Computed values

| formula | symmetry | system | theory | calculated minimum direct band gap [eV] | measured |
|---|---|---|---|---|---|
| ordered Sc0.5Ga0.5N | R-3m | -1% biaxial strain in the (0001) plane | GLLB-SC | 4.139 | - |
| 2H β-GaSe | - | +1.6% biaxial strain in the (0001) plane | HSE06@PBE | 1.194 | unstrained GaSe (P63/mmc): smallest direct gap = 1.97 eV (powder, diffuse reflectance) |
| BeY2As2Te | P-6m2 | on the lattice of BeLa2As2Te | HSE06 | 2.233 | - |
| Nb2WRuO8 | Cmm2 | +2% biaxial strain in the (001) plane, other dimensions held | PBE | 0.240 | - |
| KBiZr2O6 | Fm-3m | - | PBE | 0.874 | - |
| RbGaO2 | Fd-3m | -2% biaxial strain in the (001) plane | LDA | 2.445 | - |
| Ga2Al4As3Sb3 | Cm | +4.5% shear strain between [100] and [010] | PBE0@PBE | 1.532 | - |
| ZrTiSeS3O2 | - | sheet, +4% biaxial strain in its plane | HSE06 | 2.106 | - |
| ordered Sn0.5Ge0.5Bi2Te4 | - | two-dimensional crystal | PBE+D3(BJ) | 0.435 | - |
| In2Ga2AlP5 | R3m | at 1.5 GPa | SCAN | 1.331 | - |
| Pb3TeO6 | Cmcm | on the lattice of Pb3SeO6 | PBE0@PBE | 2.247 | - |
| Ca4AsBiO | I4mm | - | HSE06@PBE | 2.135 | - |